Calculated properties

Within SCC-DFTB+LJ (tight binding), C10H6S2 (P-1) (P = 3 GPa) is found to have a theoretical band gap of 2.54 eV.
Within HSE06, Ag2BaGeSSe3 (Cm) (-2.25% axial strain along [100] at fixed cross-section) is found to have a theoretical band gap of 1.10 eV.
Within r²SCAN, AlCr2Zr2C3 (P63/mmc) (constrained to the Ti2Cr2AlC3 lattice) is found to have a theoretical band gap of 0.00 eV.
Within GFN1-xTB (tight binding), ReWNb2S8 (Amm2) is found to have a theoretical band gap of 0.00 eV.
Within HSE06, SnTiZrPb3O9 (Cm) (ε_biax = -1.5% in the (010) plane, all other strains zero) is found to have a theoretical band gap of 3.66 eV.
ordered Hf0.8Zr0.2S0.2Se1.8 (P3m1) was studied in sX-LDA, where its theoretical band gap equals 0.76 eV.
WAs2 (C2/m) (-1.2% biaxial strain in the (100) plane) was studied in HSE06, where its theoretical band gap equals 0.00 eV.
Measurements on unstrained K2TeBr6 (P21/c) find an optical gap of 2.17 eV (optical). cubic potassium hexabromotellurate(IV) (under uniaxial strain of -3% in the [001] direction) was studied in HSE06, where its theoretical band gap equals 2.49 eV.
Within PBEsol, La6In3PSe2 (C2/m) is found to have a theoretical band gap of 0.00 eV.
Within r²SCAN, ZnPd3La2Sb4 (P-4m2) is found to have a theoretical band gap of 0.00 eV.
MoVSi3C5 (P3m1) was studied in HSE06, where its theoretical band gap equals 0.00 eV.
Within r²SCAN, Mn2CaP2 (I4/mmm) ((001) biaxial strain, ε = +0.5%) is found to have a theoretical band gap of 0.00 eV.